AlLa<sub>3</sub>MgS<sub>7</sub> [P6<sub>3</sub>, no. 173] / r2SCAN meta-GGA / electronic dielectric constant 5.99 / ε<sub>ionic</sub> 10.9 / real part of the refractive index 2.45 / optical anisotropy Δn 0.035 / normal-incidence reflectivity from ε<sub>∞</sub> 0.176 / electronic polarisability 41.5 Å³ per formula unit
BaCuO<sub>6</sub>Te [P312, no. 149] / r2SCAN and HSE06 / electronic dielectric constant 5.72 / ε<sub>ionic</sub> 6.89 / real part of the refractive index 2.39 / optical anisotropy Δn 0.728 / normal-incidence reflectivity from ε<sub>∞</sub> 0.168 / electronic polarisability 19.3 Å³ per formula unit
gadolinium titanate (Gd<sub>2</sub>Ti<sub>2</sub>O<sub>7</sub>) [C2/m, no. 12] / HSE06 hybrid DFT / electronic dielectric constant 3.67 / real part of the refractive index 1.92 / optical anisotropy Δn 0.049 / normal-incidence reflectivity from ε<sub>∞</sub> 0.099 / electronic polarisability 18.8 Å³ per formula unit [experimental value: Gd2Ti2O7 (Fd-3m): refractive index 2.34 (film, approximate)]
AuPS<sub>4</sub> [P-1, no. 2] / r2SCAN and r2SCAN+rVV10 / electronic dielectric constant 5.58 / ε<sub>ionic</sub> 1.37 / real part of the refractive index 2.36 / optical anisotropy Δn 0.950 / normal-incidence reflectivity from ε<sub>∞</sub> 0.164 / electronic polarisability 22.1 Å³ per formula unit
NSbSr<sub>4</sub>Te [Cmcm, no. 63] / HSE06 hybrid DFT / electronic dielectric constant 6.66 / real part of the refractive index 2.58 / optical anisotropy Δn 0.076 / normal-incidence reflectivity from ε<sub>∞</sub> 0.195 / electronic polarisability 33.8 Å³ per formula unit
Rb<sub>2</sub>CuCl<sub>4</sub>·2H<sub>2</sub>O [P4<sub>2</sub>/mnm, no. 136] / HSE06 hybrid DFT / electronic dielectric constant 2.64 / real part of the refractive index 1.63 / optical anisotropy Δn 0.014 / normal-incidence reflectivity from ε<sub>∞</sub> 0.057 / electronic polarisability 19.7 Å³ per formula unit [experimental value: refractive index 1.648 (at 589 nm, in the basal plane, grain immersion in white light)]
O<sub>3</sub>SnTi [P2<sub>1</sub>/m, no. 11] / HSE06 hybrid DFT / electronic dielectric constant 5.28 / real part of the refractive index 2.30 / optical anisotropy Δn 0.143 / normal-incidence reflectivity from ε<sub>∞</sub> 0.155 / electronic polarisability 9.85 Å³ per formula unit
Te2Se [P63mc] / r2SCAN and r2SCAN+rVV10 / electronic dielectric constant 26.9 / ε<sub>ionic</sub> 104 / real part of the refractive index 5.19 / optical anisotropy Δn 1.505 / normal-incidence reflectivity from ε<sub>∞</sub> 0.458 / electronic polarisability 19.6 Å³ per formula unit
LiO<sub>8</sub>Ta<sub>3</sub> [C2/c, no. 15] / HSE06 hybrid DFT / electronic dielectric constant 4.42 / real part of the refractive index 2.10 / optical anisotropy Δn 0.109 / normal-incidence reflectivity from ε<sub>∞</sub> 0.126 / electronic polarisability 17.5 Å³ per formula unit
Ba<sub>3</sub>S<sub>2</sub>Se [Immm, no. 71] / r2SCAN and r2SCAN+rVV10 / electronic dielectric constant 4.54 / ε<sub>ionic</sub> 8.04 / real part of the refractive index 2.13 / optical anisotropy Δn 0.001 / normal-incidence reflectivity from ε<sub>∞</sub> 0.131 / electronic polarisability 26.2 Å³ per formula unit
AgBaF<sub>6</sub>Rh [P312, no. 149] / HSE06 hybrid DFT / electronic dielectric constant 2.38 / real part of the refractive index 1.54 / optical anisotropy Δn 0.054 / normal-incidence reflectivity from ε<sub>∞</sub> 0.046 / electronic polarisability 11.9 Å³ per formula unit
InO<sub>3</sub>Si [P-31m, no. 162] / HSE06 hybrid DFT / electronic dielectric constant 3.43 / real part of the refractive index 1.85 / optical anisotropy Δn 0.169 / normal-incidence reflectivity from ε<sub>∞</sub> 0.089 / electronic polarisability 7.13 Å³ per formula unit
1:2 ordered perovskite barium calcium tantalate / r2SCAN meta-GGA / electronic dielectric constant 4.21 / ε<sub>ionic</sub> 41.0 / real part of the refractive index 2.05 / optical anisotropy Δn 0.031 / normal-incidence reflectivity from ε<sub>∞</sub> 0.119 / electronic polarisability 27.2 Å³ per formula unit
YCrO4 [I41/a] / r2SCAN+U and HSE06 / electronic dielectric constant 4.63 / ε<sub>ionic</sub> 11.3 / real part of the refractive index 2.15 / optical anisotropy Δn 0.068 / normal-incidence reflectivity from ε<sub>∞</sub> 0.133 / electronic polarisability 9.20 Å³ per formula unit
MgSe<sub>5</sub>Zn<sub>4</sub> [P3m1, no. 156] / HSE06 hybrid DFT / electronic dielectric constant 5.59 / real part of the refractive index 2.37 / optical anisotropy Δn 0.000 / normal-incidence reflectivity from ε<sub>∞</sub> 0.165 / electronic polarisability 33.9 Å³ per formula unit
post-perovskite calcium stannate / r2SCAN meta-GGA / electronic dielectric constant 3.92 / ε<sub>ionic</sub> 8.60 / real part of the refractive index 1.98 / optical anisotropy Δn 0.080 / normal-incidence reflectivity from ε<sub>∞</sub> 0.108 / electronic polarisability 7.17 Å³ per formula unit